First-principles data

BLYP predicts that a slab model of the (001) surface of In6GaBi2 (about 8 Å thick (on the ordered crystal's own axes)) has a vacuum work function of 3.33 eV. DFT-PBEsol gives a (110)-oriented surface of Ag2PbBr4 in C2/m (12.7 Å film) a surface energy γ of 0.11 J/m2. r2SCAN+D3(BJ) predicts that a neutral Ca vacancy (site 1 of 2) in Ca2GeS4 in P21 (28-atom cell, from the pure elements) has a ΔEf of 6.52 eV. DFT-HSE06 gives an I_Se center (site 1 of 3) in Cd4Hg2S3Se3 in Pmm2 (1 in 6) a theoretical largest energy gap near the Fermi level of 0.798 eV and a theoretical occupied-unoccupied gap of 0.000 eV. PET-OMat-S (machine-learned potential) predicts that a Sb_Pd center (site 2 of 2) in D024 TiPd3 (1 in 36) has a substitution energy E_sub of 0.91 eV. DFT-r2SCAN predicts that Pt2Si3 in P63/mmc has a DOS within ~0.2 eV of EF of 0.252 states/eV per atom. HISS gives a (11-20)-oriented surface of Cs2K2HgSb2 in R-3m (15.2 Å film) a theoretical smallest direct gap of 1.159 eV. r2SCAN+SOC gives BaS3 in Aea2 a theoretical energy gap of 1.40 eV. Experimentally, BaS3 (P-421m) has a band gap of 2.51 eV (nanostructure, diffuse reflectance). DFT-HSE06 gives a (10-10)-oriented surface of YScSe2 in P-3m1 (9.9 Å film) (remark: doubtful: it includes the strain energy of another functional's geometry) a surface energy γ of 0.77 J/m2. LDA (VWN) predicts that a (101)-oriented surface of Y3Ru2Ni in P4/mmm (9.6 Å film) has a theoretical energy gap of 0.00 eV. DFT-r2SCAN gives the (11-20) surface of Cd2Hg2SSe3 in P3m1 (6.4 Å film) a surface energy γ of 0.27 J/m2. DFT-HSE06 gives the (110) surface of Pt5Ag4 in I4/mmm (12.0 Å film) (remark: doubtful: it includes the strain energy of another functional's geometry) a surface energy γ of 1.29 J/m2. DFT-PBEsol gives the (100) surface of Mn3Co4Ga in I4/mmm (9.9 Å film) a DOS within ~0.2 eV of EF of 0.952 states/eV per atom, a spin polarisation near the Fermi level of 37.61 % and a largest atomic spin magnetic moment of 3.207 μ_B. PET-OMAD-S (machine-learned potential) gives a Va_Te^{0} center in Ge2TeS2 in Cc (30-atom cell, from the pure elements) a ΔEf of 0.69 eV. DFT-HSE06 gives the (10-11) surface of Yb5Si3 in P63/mcm (9.5 Å film) (remark: doubtful: it includes the strain energy of another functional's geometry) a surface energy γ of 0.62 J/m2. DFT-HSE06 gives a Pd_Ta center in theta-TaN in P-6m2 (25% Pd) a DOS within ~0.4 eV of EF of 0.224 states/eV per atom.